DFT results

CsNO₃ (Pmmn, no. 59) by HSE06+D3 -> formation energy -1.07 eV per atom [experiment: CsNO3 (P31): formation enthalpy = -506 kJ/mol (298 K)]
manganese palladium sulfide Mn₃PdS₆ (C2/m, no. 12) by DFT (r2SCAN) -> formation energy -0.63 eV per atom
Ca₃SbBO₃ (P6₃/mmc, no. 194) by DFT (r2SCAN) -> formation energy -2.60 eV per atom
intermetallic Zr₆ReBi₂ (P6̄2m, no. 189) by DFT (r2SCAN) -> formation energy -0.36 eV per atom
calcium lead selenide Ca₃PbSe₄ (R3̄m, no. 166) by DFT (r2SCAN) -> formation energy -1.90 eV per atom
intermetallic Ca₂Cu₃Ga₆ (R3̄c, no. 167) by r2SCAN-L -> formation energy -0.33 eV per atom
intermetallic Y₄RuIn₃ (P4/mmm, no. 123) by DFT (r2SCAN) -> formation energy -0.57 eV per atom
lanthanum protactinium telluride LaPaTe₄ (R3̄m, no. 166) by r2SCANh -> formation energy -1.34 eV per atom
nickel zinc boride Ni₂₀Zn₃B₆ (Fm3̄m, no. 225) by DFT (r2SCAN) -> formation energy -0.27 eV per atom
titanium indium nitride Ti₂In₂N (P6₃/mmc, no. 194) by DFT (r2SCAN) -> formation energy -0.94 eV per atom
γ-Si₃N₄ (Fd3̄m, no. 227) by hybrid DFT (HSE06) -> formation energy -1.05 eV per atom [experiment: formation enthalpy = -776 kJ/mol (powder, oxide melt drop solution calorimetry)]
PbSnTe2 (R-3m) by DFT (r2SCAN) -> formation energy -0.38 eV per atom
InAl3Sb4 (P-43m) by HSEsol -> formation energy -0.24 eV per atom
SrRh2 (Fd-3m) by r2SCAN+rVV10 -> formation energy -0.27 eV per atom
MgZnS2 (P-4m2) by HSEsol -> formation energy -1.26 eV per atom
rock-salt LaN (Fm3̄m, no. 225) by DFT (r2SCAN) -> formation energy -1.52 eV per atom [experiment: formation enthalpy = -299.4 kJ/mol (298 K)]